Calculated properties

* Pb2CGe (space group P3m1): LAK formation enthalpy 1.00 eV per atom
* La2LuAl3O9 (space group Cmmm, orthorhombic), at p = 2.5 GPa: PET-MAD-S 1.6 (machine-learned potential) average volume per atom 10.3 Å³/atom
* γ′-NbCo3: AM05 (remark: without LO-TO splitting) top zone-centre optical mode 276 cm^-1
* WMoSe2Te2 (space group P3m1, trigonal): DFT-LDA (remark: doubtful: it includes the strain energy of another functional's geometry) formation enthalpy -0.40 eV per atom
* alpha-quartz SiO2, +2.4% biaxial (0001) strain at constant perpendicular cell length: PW91 (remark: doubtful) hole effective mass m_h* harmonically averaged over directions 3.443 m_0
* GeNi2O4 (space group I-42m, tetragonal): DFT (PBE) formation enthalpy -0.93 eV per atom
* Ba6CN2Te (space group P-6m2, hexagonal): DFT (PBE) formation enthalpy -0.23 eV per atom
* TaNb3As2Bi2 (space group Cm, monoclinic): PET-OMAD-S (machine-learned potential) Hill-averaged shear modulus G_H 65.17 GPa, VRH Young's modulus 168.6 GPa
* half-Heusler NiMnSb (space group F-43m): DFT-LDA average volume per atom 15.8 Å³/atom [experimental value: volume = 17.29 Å³/atom (diffraction)]
* Zn2HgSeTe2 (space group I-4m2): TASK electron band mass 0.11 m_0
* SnGe3 (space group P3m1, trigonal), applied [1-100]–[0001] shear of +1.5%: rev-vdW-DF2 near-Fermi-level density of states (DOS, window half-width ≈ 0.2 eV) 0.096 states/eV per atom, total energy per atom referenced to zero strain 0.496 meV per atom, shear stress σ_s 0.390 GPa
* Mo2SeS3, sheet: DFT-LDA (remark: doubtful) ionization energy 5.79 eV
* Ti9Nb (space group P-6m2, hexagonal): rev-vdW-DF2 (remark: doubtful: it includes the strain energy of another functional's geometry) formation enthalpy 0.03 eV per atom
* TlGaSSe (space group P3m1, trigonal): PBE+D3(BJ) cell parameter a 3.866 angstrom, lattice parameter c 16.09 angstrom, volumetric mass density 6.141 g cm⁻³, mean nearest-neighbour distance 2.544 angstrom, d_min(S–first shell) 2.433 angstrom, longest S bond length in the first coordination shell 2.586 angstrom
* HfWO2 (space group P-6, hexagonal), lattice fixed to that of TiWO2: DFT (PBE) calculated energy gap 0.00 eV
* TaS2, 2D form: DFT (PBEsol) average in-plane Young's modulus of the sheet 100.9 N/m